| Formula | Space group | System | Functional | Remark | Result | experiment |
|---|---|---|---|---|---|---|
| lakargiite (CaO3Zr) | - | Nb_{Zr}, under the most favorable growth conditions for the defect | r²SCAN with HSE06 band edges | further charges may be stable | formation energy with Fermi level in mid gap -1.15 eV | - |
| AlTa3(PO4)6 | R3 | at 300 K | DFT-r2SCAN | - | lattice thermal conductivity 1.6 W/(m K); isotopically pure lattice thermal conductivity 1.6 W/(m K); lattice thermal conductivity in 100 nm grains 1.4 W/(m K); lattice thermal diffusivity 0.85 mm²/s; heat capacity weighted anharmonic linewidth percent of frequency 2.6 | - |
| ZnMnF6 | P-31c | - | r²SCAN with spin–orbit coupling | - | orbital moments (spins along c, Mn) -0.017 μB; orbital moments (spins along [1 −1 0], Mn) -0.018 μB | - |
| LaIr2O6 | P-31m | - | r²SCAN shifted to the HSE06 gap | - | direct absorption at 589 nm 7.3 per μm | - |
| tetragonal ordered AlAs0.5P0.5 | P-4m2 | P_{i}, under the most favorable growth conditions for the defect | r²SCAN with HSE06 band edges | further charges may be stable | formation energy with Fermi level at valence band top (charge +3) 2.11 eV; formation energy with Fermi level at valence band top (charge +2) 2.36 eV | - |
| monoclinic Ba2O8Si3 | P21/c | V_{O}, Wyckoff site 4e at 0.23, 0.23, 0.48, growth conditions giving the lowest defect formation energy | r²SCAN with HSE06 band edges | further charges may be stable | formation energy with Fermi level at valence band top (charge +2) -4.90 eV | - |
| tetragonal CdGa4In5 | P4/mmm | - | DFT-r2SCAN | - | width of hyperbolic range 0.00 eV | - |
| monoclinic IrO6TiY | C2/c | - | DFT-r2SCAN | - | field gradient Vzz (Ir) 13.6 ×10²¹ V/m²; field gradient's asymmetry (Ir) 0.32; quadrupole coupling size (Ir) 269 MHz; highest NQR line (Ir) 137 MHz | - |
| tetragonal scheelite BiO4V | - | vanadium-on-Bi antisite, under the most favorable growth conditions for the defect | r²SCAN with HSE06 band edges | - | formation energy with Fermi level at valence band top (charge +2) -1.07 eV; formation energy with Fermi level at valence band top (charge +1) 0.05 eV; formation energy with Fermi level at valence band top (charge 0) 1.73 eV; formation energy with Fermi level at valence band top (charge -1) 4.13 eV | - |
| hexagonal OSeSrZn | P63mc | holes | HSE06 with spin–orbit coupling | - | Seebeck coefficient at 300 K (doping 1e+18 per cm³) 443 μV/K; Seebeck coefficient at 300 K (doping 1e+19 per cm³) 252 μV/K; Seebeck coefficient at 300 K (doping 1e+20 per cm³) 105 μV/K; Seebeck coefficient at 300 K (doping 1e+21 per cm³) 45 μV/K | - |
| ZnAl2S4 (100) deposited on BaNiO3 (11-20) | - | - | r²SCAN+rVV10 with HSE06 band edges | this method missed its lab check | valence offset (film less substrate) 1.94 eV; conduction offset (film less substrate) 2.18 eV | - |
| monoclinic CuC4N2H4Cl2 | C2/m | at T = 300 K | r²SCAN+rVV10 | - | median speed (heat carriers along the best direction) 2.3 km/s; median lifetime (heat carriers along the best direction) 2.5 ps | - |
| Ba2OSe | Pmn21 | Co on Ba's site, site 2a at 0 0.07 0 | r²SCAN+rVV10 with HSE06 band edges | further charges may be stable | transition level above valence band (+2/+1) 0.09 eV | - |
| hexagonal La2O3 | P-3m1 | - | GW (G0W0 from r²SCAN) | - | calculated band gap 5.58 eV | band gap 5.5 eV (optical edge) |
| LaAuO3 | Pbcm | 197Au Mössbauer spectrum | DFT-r2SCAN | - | quadrupole splitting (Au) 2.12 mm/s; field gradient Vzz (Au) 20.0 ×10²¹ V/m²; field gradient's asymmetry (Au) 0.04 | - |
| orthorhombic PtRhSr | Imma | - | DFT-r2SCAN | - | field gradient Vzz (Pt) -24.7 ×10²¹ V/m²; field gradient's asymmetry (Pt) 0.10 | - |
| Ca2Cu3AuAs4 | P-4m2 | - | DFT-r2SCAN | - | field gradient Vzz (Au) -2.81 ×10²¹ V/m²; field gradient's asymmetry (Au) 0.00 | - |
| Mg5Pd4Au | P4/mmm | - | DFT-r2SCAN | - | field gradient Vzz (Au) 2.25 ×10²¹ V/m²; field gradient's asymmetry (Au) 0.00; quadrupole coupling size (Au) 29.7 MHz; highest NQR line (Au) 14.8 MHz | - |
| orthorhombic La6N4Si | Cmcm | - | DFT-r2SCAN | - | nearest neighbours (La–N) 2.51 Å; nearest neighbours (La–Si) 3.03 Å | - |
| tetragonal Ag4O5Te | I4/m | - | HSE06 with spin–orbit coupling | - | undoped Seebeck coefficient with scattering by density of states (600 K) -702 μV/K; undoped Seebeck coefficient with scattering by density of states (900 K) -458 μV/K | - |
| GdScGe | I4/mmm | - | DFT-PBEsol | - | states at Fermi level (carriers by spin, majority) 0.47 per eV per atom; electron phonon coupling lambda (carriers by spin, majority) 0.50; transport electron phonon coupling (carriers by spin, majority) 0.57; states at Fermi level (carriers by spin, minority) 0.27 per eV per atom | - |
| ScTiSbO6 | P-31c | Nb on Ti's site | r²SCAN with HSE06 band edges | - | transition level below conduction band (+1/0) 0.62 eV | - |
| zircon-type AsO4Y | - | Y_{As} | r²SCAN with HSE06 band edges | - | transition level above valence band (+4/+3) 0.09 eV | - |
| orthorhombic Al3CrV4 | Pmmm | - | DFT-r2SCAN | - | energy above hull 81 meV/atom | - |
| hexagonal MoNiP2 | P63/mmc | mobile electrons | HSE06 with spin–orbit coupling | - | highest power factor over relaxation time (300 K) 0.13 ×10¹⁰ W/(m K² s); highest power factor over relaxation time (600 K) 0.83 ×10¹⁰ W/(m K² s); highest power factor over relaxation time (900 K) 2.1 ×10¹⁰ W/(m K² s) | - |
| tetragonal Pd4Sb4Ti3 | I-42m | - | DFT-r2SCAN | signs depend on the cell's orientation | ions' part of the Pockels coefficient (r63) -0.52 pm/V; ions' part of the Pockels coefficient (r41) -0.48 pm/V | - |
| orthorhombic Cl2O2W | Pmc21 | Cl_{O}, 2a site (0, 0.49, 0.48), in equilibrium with the host's decomposition products | r²SCAN+rVV10 with HSE06 band edges | further charges may be stable | formation energy with Fermi level at valence band top (charge +1) -1.70 eV; formation energy with Fermi level at valence band top (charge 0) 0.62 eV | - |
| c-BN (110)/TaN interface | - | - | DFT-r2SCAN | - | interface energy 3.23 J/m² | - |
| La2MgIr2 | Immm | - | DFT-r2SCAN | - | field gradient Vzz (Ir) -27.6 ×10²¹ V/m²; field gradient's asymmetry (Ir) 0.78; quadrupole coupling size (Ir) 544 MHz; highest NQR line (Ir) 298 MHz | - |
| FePdO4 | I41md | - | DFT-r2SCAN | - | Curie Weiss temperature 302 K | - |
| HfZrMnCo | F-43m | - | r²SCAN with spin–orbit coupling | - | magnetic anisotropy constant 1.06 MJ/m³; magnetic anisotropy energy 0.21 meV per magnetic atom | - |
| orthorhombic B2Fe5Zr | Immm | - | r²SCAN with spin–orbit coupling | - | magnetic anisotropy constant 0.20 MJ/m³; magnetic anisotropy energy 0.022 meV per magnetic atom; magnetic anisotropy field 0.36 T; magnetic hardness parameter 0.36; bound on the energy product 301 kJ/m³ | - |